GGA-PBEsol predicts that TaCoNiTi (F-43m) has a mean atomic volume of 13.5 Å³/atom.

G0W0+BSE predicts that ZrGeO4 (P4/nbm) has a binding energy of the lowest zero-momentum exciton of 0.611 eV, a first bright exciton energy EX of 4.966 eV and a 589 nm refractive index with excitonic contributions included of 2.213.

WC gives NiCoAl2 (P4/mmm) a net magnetic moment μ of 0.06 μ_B/atom.

GAM predicts that In3Al2N4As (Imm2) (+1.6% biaxial strain in the (001) plane) has a DOS near EF (about ±0.2 eV) of 0.092 states/eV per atom, an E(ε) − E(0) of 3.439 meV per atom and a mean in-plane normal stress in the tension-positive convention of 2.257 GPa.

HSEsol gives MgZnS2 (Cc) (remark: doubtful: it includes the strain energy of another functional's geometry) a relative energy E_rel (reference: Cm ordering) of 0.034 meV per atom.

GGA-PBEsol gives delta-Pd2Al3 (+2.25% shear strain between [0001] and [11-20]) a DOS near EF (about ±0.2 eV) of 0.232 states/eV per atom, an E(ε) − E(0) of 1.638 meV per atom and a shearing stress of 1.490 GPa.

TPSS predicts that Hf2CrSi6 (C222) has a DOS near EF (about ±0.2 eV) of 0.317 states/eV per atom.

PET-OMAD-S (machine-learned potential) gives PbCd2S3 (C2/c) a lowest Γ-point phonon frequency excluding acoustic modes (imaginary reported as negative) of 49.21 cm⁻¹.

optPBE-vdW gives EuNi (Cmcm) (on the lattice of EuPd) a net magnetic moment μ of 3.47 μ_B/atom.

HSE predicts that AgBGeO4 (I-4) has a theoretical band gap Eg of 3.69 eV.

HSE predicts that W (Pm-3n) has a Poisson's ratio (Hill) of 0.293, an aggregate compressional wave velocity VP of 5.284 km/s, a polycrystalline transverse sound velocity of 2.858 km/s and an elastic Debye temperature θD of 376.4 K. Experiment gives W (Im-3m) a Poisson's ratio of 0.29 (soft), a transverse speed of sound of 2.89 km/s (ultrasonic) and a Debye temperature of 400 K (low-temperature value). Experiment gives W (Pm-3n) a longitudinal speed of sound of 4.907 km/s (film, picosecond ultrasonics).

r²SCAN predicts that Zr3Pd5 (P4/mmm) has a mean atomic volume of 17.6 Å³/atom.

GW (G0W0@HSE06) predicts that BaPb2Te3 (P-3m1) (+0.5% biaxial strain in the (0001) plane) has a theoretical minimum vertical band gap of 1.960 eV and an optical transition energy (median) of 3.589 eV.

rigid-ion Morse (force field) gives Sr4Si3O10 (I4/mmm) a stiffness matrix element C44 of 84.72 GPa, a Poisson's ratio (Hill) of 0.328, an aggregate compressional wave velocity VP of 7.131 km/s, a polycrystalline transverse sound velocity of 3.609 km/s and an elastic Debye temperature θD of 536.7 K.

r²SCAN predicts that Ti2Mo5 (C2/m) has a mean atomic volume of 15.7 Å³/atom.

BEEF-vdW gives SrBr2 (R-3m) an incompressibility of 12 GPa.

GGA-PBEsol gives Cs2BaPb2Te4 (C2/m) (+3.6% shear strain between [001] and [010]) a me* of 0.25 m_0.

PET-OMat-S (machine-learned potential) predicts that Cr3Ru (Cmcm) has a mean atomic volume of 12.3 Å³/atom.

GGA-PBEsol predicts that Y2PdGe6 (Amm2) has a formation energy per atom of -0.59 eV per atom.

GGA-PBEsol gives Zr2AgNiCu2In2 (P-4m2) a DOS near EF (about ±0.2 eV) of 0.258 states/eV per atom.

OFR2 gives CrMoP2 (P-6m2) (P-6m2 order with 6% unlike pairs) (remark: doubtful: it includes the strain energy of another functional's geometry) a configurational energy relative to the ordered P-6m2 structure containing 12% unlike pairs of 3.023 meV per atom.

WC gives CuGaTi2S6 (R3) (remark: doubtful: it includes the strain energy of another functional's geometry) a formation energy per atom of -0.95 eV per atom.

GGA-PBEsol predicts that Au2NiSn (P4/mmm) has a mean atomic volume of 16.4 Å³/atom.

MACE-MPA-0 (machine-learned potential) predicts that Lu4Sc2CoO12 (P1) has a Hill shear modulus of 50.38 GPa, a Young's modulus (Voigt–Reuss–Hill average) of 135.8 GPa, a Poisson's ratio (Hill) of 0.347, an aggregate compressional wave velocity VP of 5.332 km/s, a polycrystalline transverse sound velocity of 2.579 km/s and an elastic Debye temperature θD of 376.8 K.

DFT-LDA gives CsTaSb2O8 (C2/m) a theoretical band gap Eg of 2.56 eV.

GGA-PBEsol predicts that Cd2Ru3O8 (C2/m) has a polycrystalline transverse sound velocity of 2.445 km/s and an elastic Debye temperature θD of 359.2 K.

r²SCAN gives Ta4IrCu3 (Pmmm) (+0.75% uniaxial strain along [010]) a cell parameter a of 3.837 Å, a b-axis length of 3.995 Å, a lattice parameter c of 7.855 Å, a theoretical density of 15.26 g cm⁻³, a mean nearest-neighbour distance of 2.741 Å and a minimum first-shell distance around Ir of 2.761 Å.

HSE gives NiB4 (R-3m) (+1.6% biaxial strain in the (0001) plane) a DOS near EF (about ±0.2 eV) of 0.110 states/eV per atom, an E(ε) − E(0) of 5.025 meV per atom and a mean in-plane normal stress in the tension-positive convention of 6.841 GPa.

revTPSS predicts that TiCo4Pt (F-43m) (remark: doubtful) has a DOS near EF (about ±0.2 eV) of 1.411 states/eV per atom, a spin polarisation in the vicinity of the Fermi level of -69.81 % and a largest atomic spin magnetic moment of 1.565 μ_B.

r²SCAN predicts that Ta2Cu3 (I4/mmm) has a mean atomic volume of 14.2 Å³/atom.

r²SCAN predicts that SnCdSSe (P2/m) (on the lattice of SnGeSSe) has a mean nearest-neighbour distance of 2.815 Å and a mean Cd-site bond distance (CN = 6) of 2.798 Å.

r²SCAN+rVV10 gives C10H22MnN4O16P4 (P-1) (at 2.5 GPa) a lowest Γ-point phonon frequency excluding acoustic modes (imaginary reported as negative) of 66.60 cm⁻¹.